crystal	space group	case	method	volume [Å³/atom]	measured
GaP	R3̄m, #166	-	PBE	21	GaP (F-43m): volume = 20.24 Å³/atom (diffraction)
TiGaO₃	R3̄, #148	-	PBEsol	10	-
LiCu3	I4/mmm	-1.5% biaxial strain in the (110) plane	PET-MAD-S 1.6 (machine-learned potential)	11	-
3R-TaS₂	-	under 1 GPa	r2SCAN+rVV10	19	TaS2 (Fmm2) at ambient pressure: volume = 35.06 Å³/atom (diffraction)
YCo5	P6/mmm	-1.5% uniaxial strain along [0001]	SevenNet-0 (machine-learned potential)	14	unstrained YCo5 (P6/mmm): volume = 14.02 Å³/atom (diffraction)
GaAl₂InN₃Sb	P1, #1	-	SevenNet-l3i5 (machine-learned potential)	16	-
AlB₂As₃	P3m1, #156	-	rVV10	18	-
A15 GaMo₃	Pm3̄n, #223	+0.75% uniaxial deformation along [001]	PET-OMat-S (machine-learned potential)	15	unstrained GaMo3 (Pm-3n): volume = 15.05 Å³/atom (2 K, diffraction)
InGa5As6	Cm	-	GFN1-xTB (tight binding)	24	-
SiO₂	P6₂22, #180	-3% equibiaxial strain in (0001)	PBE+D3(BJ)	13	unstrained SiO2 (P6222): volume = 13.23 Å³/atom (diffraction)
BiSi₂NbO₈	I4̄m2, #119	+1.5% uniaxial deformation along [001]	PBE	12	-
Co3O4	Fd-3m	-3% biaxial strain in the (001) plane	PET-OMat-S (machine-learned potential)	9	unstrained Co3O4 (Fd-3m): volume = 9.37 Å³/atom (diffraction)
Mg2ScV	Pmmm	spins ferromagnetic	PW91	21	-
AlScO₃ perovskite	-	-1.2% equibiaxial strain in (001)	PET-MAD-S 1.6 (machine-learned potential)	9	unstrained AlScO3 (Pnma): volume = 9.30 Å³/atom (diffraction)
SnGeSb4Te8	R-3m	+1.6% uniaxial strain along [11-20]	rVV10	33	-
Ag5Sb2Ni3O10	P-1	-	PBE+U	13	-